When Si2CN4(100) surface (Aea2) (film thickness 11.0 Å) is calculated with DFT (LDA), the E_vac − E_CBM is 3.25 eV.
We ran DFT (PBE) on Si4C3Ge(010) surface (Cm) (film thickness 6.4 Å) and found that its E_vac − E_CBM is 4.22 eV.
When Ga5P3As2(11-20) surface (R3m) (film thickness 5.9 Å) is calculated with DFT (PBE), the E_vac − E_CBM is 4.80 eV.
We ran PBEsol+D3(BJ) on a nanosheet of Ge2CO2 (I-4m2) (layer count 2) and found that its E_vac − E_CBM is 5.85 eV.
We ran DFT (PBEsol) on a (100) slab of Li2CaSiO4 (lithium calcium orthosilicate) (I-42m) (film thickness 5.0 Å) and found that its E_vac − E_CBM is 3.06 eV.
We ran DFT (r2SCAN) on a nanosheet of WS2 (tungsten(IV) sulfide) (P63/mmc) (layer count 2) and found that its E_vac − E_CBM is 3.96 eV. Measurements on WS2 (R3m) find an electron affinity of 3.62 eV (film, 1 layer, inverse photoemission with UPS).
When a (010) slab of Si2N2O (disilicon dinitride oxide) (Cmc21) (film thickness 11.1 Å) is calculated with SCAN, the E_vac − E_CBM is 3.41 eV.
We ran DFT (PBE) on Ga2AlIn3P3As3(10-10) surface (P31m) (film thickness 18.5 Å) and found that its E_vac − E_CBM is 4.07 eV.
We ran DFT (PBEsol) on a (010) slab of AlNbO4 (aluminum orthoniobate) (Pnc2) (film thickness 11.5 Å) and found that its E_vac − E_CBM is 4.27 eV.
We ran DFT (PBEsol) on In2BrI(110) surface (Amm2) (film thickness 9.8 Å) and found that its E_vac − E_CBM is 3.59 eV.
We ran PBE0@PBE on a nanosheet of GaAl7Te4Se4 (remark: doubtful) and found that its E_vac − E_CBM is 3.08 eV.
We ran HSE06@PBE on Zn2STe(11-20) surface (R3m) (film thickness 6.1 Å) and found that its E_vac − E_CBM is 3.48 eV.
When hexagonal-diamond germanium(11-20) surface (P63/mmc) (slab thickness 10.0 Å, H-passivated) is calculated with DFT (PBEsol), the E_vac − E_CBM is 3.38 eV.
We ran HSEsol on La4N2Se3(100) surface (Pnnm) (film thickness 10.8 Å) and found that its E_vac − E_CBM is 3.32 eV.
When Cd2AsCl(11-20) surface (P3m1) (film thickness 9.0 Å) is calculated with RPBE, the E_vac − E_CBM is 4.15 eV.
When a sheet of PtP2SnSe6 (C2) (2 layers) is calculated with HSE06@PBE, the E_vac − E_CBM is 4.44 eV.